Simulation summary

PET-OMat-S (machine-learned potential) run on thallium bismuth ditelluride (R-3m, rhombohedral) finished: bulk modulus = 27 GPa
MACE-MPA-0 (machine-learned potential) run on HfZrGeO6 (P3m1, trigonal) finished: volume = 11 Å³/atom
DFT (r2SCAN) run on In3GaS6 (R3, rhombohedral), ε_biax = +3% in the (0001) plane finished: strain normal to the (0001) plane = -2.431 %
DFT-PBE run on dicobalt silicide (Fm-3m, cubic), ferromagnetic configuration finished: lattice constant a = 5.271 Å, density = 6.620 g/cm³, mean distance to the nearest neighbour = 2.282 Å [measured: Co2Si (C37, Pnma): density 7.28 g/cm³]
DFT (LDA) run on Sc4GeTe7 (P-3m1, trigonal) finished: electron effective mass = 0.62 m_e
r2SCAN+rVV10 run on TaNb3P4 (C2, monoclinic), -1.5% strain applied along the [100] axis finished: energy relative to the unstrained cell = 4.550 meV/atom, uniaxial stress, positive in tension = -6.181 GPa
PBE+U run on KAlVO4 (Cm, monoclinic) finished: lattice constant a = 10.92 Å, lattice constant b = 8.786 Å, lattice constant c = 5.548 Å, β of the conventional cell = 117.8 °
DFT-PBEsol run on LaCu2 (P6/mmm) finished: lattice constant a = 4.287 Å, lattice constant c = 3.749 Å, density = 7.401 g/cm³, mean distance to the nearest neighbour = 2.685 Å [measured: a = 4.346, c = 3.807 Å (diffraction)]
hybrid DFT (HSE06) run on W2S3Se, 2D sheet, uniaxial ε = +2% along the shortest lattice translation (remark: doubtful) finished: electron affinity = 3.6 eV
rSCAN run on α-berlinite aluminium orthophosphate finished: formation energy = -2.9 eV/atom [measured: formation enthalpy -1734 kJ/mol (hexagonal, 298.15 K)]
PBE+D3 run on wurtzite InN (P63mc), at 3 GPa finished: volume = 16 Å³/atom [measured: InN (P63mc) at ambient pressure: volume 15.39 Å³/atom (diffraction)]
LDA+SOC run on half-Heusler VRuSb finished: shear modulus (Hill average) = 50.12 GPa, Young's modulus (Hill average) = 138.1 GPa, elastic constant C11 = 264.6 GPa, elastic constant C12 = 151.1 GPa, elastic constant C44 = 46.11 GPa, Poisson's ratio (Hill average) = 0.378
GFN1-xTB (tight binding) run on InGa3P4 (Cm, monoclinic) finished: bulk modulus = 71 GPa
PBE+D3(BJ) run on WSSe (P-3m1, trigonal), ε_biax = +1.5% in the (0001) plane finished: volume = 19 Å³/atom
MACE-MPA-0 (machine-learned potential) run on WMoO6 (Cmm2, orthorhombic) finished: volume = 15 Å³/atom
PET-MAD-S 1.6 (machine-learned potential) run on TiWVC2 (R3m, rhombohedral), (0001) biaxial strain, ε∥ = +3.6%, ε⊥ = 0 finished: energy relative to the unstrained cell = 44.23 meV/atom, mean in-plane stress, positive in tension = 16.81 GPa
PBE+U run on Ba5Cr5O14 (C2/m) finished: formation energy = -2.7 eV/atom
r2SCAN+rVV10 run on HS (P41212) finished: volume = 16 Å³/atom
PET-OMat-S (machine-learned potential) run on Ge4C (C2/m, monoclinic) (remark: without LO-TO splitting) finished: highest zone-center phonon = 619 cm-1
DFT-PBE run on TiNbAl6 (Cmmm, orthorhombic), -1% strain applied along the [100] axis finished: volume = 16 Å³/atom
DFT-PBE run on δ-tungsten mononitride (P-6m2, hexagonal), (0001) biaxial strain, ε∥ = +3%, ε⊥ = 0 (remark: doubtful: the k-mesh, or the interpolation on it, may be too coarse) finished: density of states within about 0.2 eV of the Fermi level = 0.551 states/eV per atom
DFT (r2SCAN) run on TiSi2O6 (C2, monoclinic), -1% strain applied along the [010] axis finished: lattice constant a = 9.334 Å, lattice constant b = 4.863 Å, lattice constant c = 5.632 Å, density = 2.599 g/cm³, mean distance to the nearest neighbour = 1.640 Å, shortest distance from Ti to its first shell of neighbours = 1.807 Å
DFT (r2SCAN) run on MgCd2ZnS4 (P3m1, trigonal), +2% strain applied along the [1-100] axis finished: electron effective mass = 0.20 m_e
r2SCAN+rVV10 run on zinc tin nitride (P-6m2, hexagonal) finished: density of states within about 0.2 eV of the Fermi level = 0.178 states/eV per atom, mean Fermi velocity = 2.934 10⁵ m/s